Zr2CoAg2 [I4/mmm]; r2SCAN meta-GGA; maximum local moment m_max: 1.76 μB; saturation magnetization: 0.00 T; abs(P(EF)): 0.0 %; FM stabilisation energy against the most favourable competing order: -28 meV per magnetic atom
YCr4Al8 [I4/mmm, tetragonal]; r2SCAN meta-GGA; maximum local moment m_max: 2.89 μB; saturation magnetization: 0.00 T; abs(P(EF)): 0.0 %; FM stabilisation energy against the most favourable competing order: -408 meV per magnetic atom
CaMn4Al8H [I4/mmm, tetragonal]; r2SCAN meta-GGA; maximum local moment m_max: 2.71 μB; saturation magnetization: 0.00 T; abs(P(EF)): 0.0 %; FM stabilisation energy against the most favourable competing order: -23.6 meV per magnetic atom
Na5GdMo4O16 [I41/a, tetragonal]; r2SCAN meta-GGA (remark: the magnetic order is undecided); maximum local moment m_max: 6.89 μB; saturation magnetization: 0.22 T
CeNiSi2 [Cmcm, orthorhombic]; r2SCAN meta-GGA; maximum local moment m_max: 0.64 μB; saturation magnetization: 0.00 T; abs(P(EF)): 0.0 %; FM stabilisation energy against the most favourable competing order: -14 meV per magnetic atom
LiBa3Tb8Pd4O20 [P1, triclinic]; r2SCAN meta-GGA (remark: 4f moments left out; the magnetic order is undecided); maximum local moment m_max: 0.10 μB; saturation magnetization: 0.02 T; abs(P(EF)): 85 %; FM stabilisation energy against the most favourable competing order: 5 meV per magnetic atom
Ba3NiSi [P-6m2]; r2SCAN+rVV10; maximum local moment m_max: 0.14 μB; saturation magnetization: 0.07 T; FM stabilisation energy against the most favourable competing order: 140 meV per magnetic atom
MnCuAs [Pnma, orthorhombic]; r2SCAN meta-GGA; maximum local moment m_max: 4.03 μB; saturation magnetization: 0.00 T; FM stabilisation energy against the most favourable competing order: -241.9 meV per magnetic atom [lab value: ordered moment = 4.3 μB (for Mn, give or take 0.2, at 6 K, by neutron diffraction, on a single crystal of Cu₀.₉₈Mn₀.₉₆As)]